Within PBEsol, tetragonal GeTeTh (I4/mmm, #139) (remark: doubtful) is found to have a density of states within about 0.2 eV of the Fermi level of 0.162 states/eV per atom.
Within PBE, trigonal Al5CuNiPt2 (P3m1, #156) (at 4.5 GPa) is found to have a volume of 16 Å³ per atom.
tetragonal CuNb2 (P4/mmm, #123) was studied in PBE, where its volume equals 18 Å³ per atom.
Within PBE, body-centered cubic niobium (at 2 GPa) is found to have a density of states within about 0.2 eV of the Fermi level of 1.519 states/eV per atom and a mean Fermi velocity of 5.598 10⁵ m/s.
Within PBE, tetragonal AgHf2 (I4/mmm, #139) is found to have a density of states within about 0.2 eV of the Fermi level of 0.411 states/eV per atom and a mean Fermi velocity of 4.658 10⁵ m/s.
InAg3O2 (Cmce) (-0.5% biaxial strain in the (100) plane) was studied in PBEsol, where its computed band gap equals 0.0 eV.
K5AgSe3 (P-62m) was studied in r2SCAN, where its electron effective mass equals 0.30 electron masses.
A free-standing 2D crystal of As2SeTe2 (on the lattice of Sb2SeTe2) was studied in PBEsol (remark: doubtful: the gap is so narrow that the bands may be crossed or inverted), where its computed smallest direct gap equals 0.868 eV.
rock-salt zirconium nitride was studied in PBEsol, where its density of states within about 0.2 eV of the Fermi level equals 0.326 states/eV per atom, its mean Fermi velocity equals 10.38 10⁵ m/s, its shear modulus (Hill average) equals 162.4 GPa, its Young's modulus (Hill average) equals 406.0 GPa, its elastic constant C11 equals 590.1 GPa and its elastic constant C12 equals 110.7 GPa. Experiment gives ZrN (Fm-3m) a shear modulus of 160 GPa, a Young's modulus of 500 GPa (cubic), a C11 of 471 GPa (rock salt) and a C12 of 88 GPa (rock salt).
Within PBE+D3(BJ), AlCl3 (C2/m) (-0.5% uniaxial strain along [010]) is found to have a static dielectric constant of 6.
rhombohedral BGaSb2 (R3m, #160) was studied in PBE, where its density equals 5.620 g/cm³, its mean distance to the nearest neighbour equals 2.403 Å, its lattice constant a equals 4.050 Å, its lattice constant c equals 20.23 Å and its mean distance from the Sb site to its first shell of neighbours equals 2.457 Å.
Within PBE, orthorhombic C2CoCu (Amm2, #38) is found to have a volume of 9 Å³ per atom.
ZrNb2V3N6 (P3m1) (+1% uniaxial strain along [0001]) was studied in RPBE, where its density of states within about 0.4 eV of the Fermi level equals 0.419 states/eV per atom, its energy relative to the unstrained cell equals 1.613 meV/atom and its uniaxial stress, positive in tension equals 5.283 GPa.
monoclinic CuNi2Ru2 (C2/m, #12) (-2.4% biaxial strain in the (100) plane) was studied in PBEsol, where its longest distance from Ni to its first shell of neighbours equals 2.620 Å and its strain normal to the (100) plane equals 2.523 %.
tetragonal Li2NPPb (P4/mmm, #123) was studied in RPBE, where its density of states within about 0.2 eV of the Fermi level equals 0.596 states/eV per atom, its shear modulus (Hill average) equals 30.35 GPa, its Young's modulus (Hill average) equals 77.26 GPa, its elastic constant C11 equals 115.8 GPa, its elastic constant C12 equals 33.45 GPa and its elastic constant C13 equals 24.91 GPa.
Within rev-vdW-DF2, tetragonal Br2CsFPb (P4/mmm, #123) (-0.75% uniaxial strain along [110]) is found to have an electron effective mass of 0.26 electron masses.
Within PBEsol, rhombohedral BiIn3O6 (R3, #146) (+2% biaxial strain in the (0001) plane) is found to have a lattice constant a of 5.756 Å, a lattice constant c of 14.37 Å, a density of 7.848 g/cm³, a mean distance to the nearest neighbour of 2.178 Å, a shortest distance from In to its first shell of neighbours of 2.134 Å and a longest distance from In to its first shell of neighbours of 2.289 Å.
orthorhombic indium monoselenide (Pnnm, #58) was studied in PBEsol, where its bulk modulus equals 33 GPa. Measurements on InSe (3-layer polytype, R3m) find a bulk modulus of 35 GPa (ultrasonic measurement).
MgCdZnO3 (P3m1) (+1.5% uniaxial strain along [1-100]) was studied in PBE, where its electron effective mass equals 0.19 electron masses.
2H-gallium arsenide (+2% biaxial strain in the (10-10) plane) was studied in PBEsol (remark: without LO-TO splitting), where its highest zone-center phonon equals 258 cm⁻¹. Experiment gives GaAs (P63mc) a highest zone-centre phonon of 267 cm⁻¹ (nanostructure, Raman scattering at room temperature).
Sb2Se2Te (R-3m) (+2% biaxial strain in the (0001) plane) was studied in HSE06@PBE, where its computed band gap equals 0.4 eV.
Within PET-MAD-S 1.6 (machine-learned potential), V2H (I41/amd) (+1% biaxial strain in the (100) plane) is found to have a volume of 10 Å³ per atom.
Within PBE, trigonal Cd3S2Te (P3m1, #156) (-1% biaxial strain in the (0001) plane) is found to have a volume of 29 Å³ per atom.
NaGaSi2O6 (C2/c) (+1.5% uniaxial strain along [010]) was studied in PBE, where its longest distance from Ga to its first shell of neighbours equals 2.140 Å and its mean transverse strain equals -0.346 %.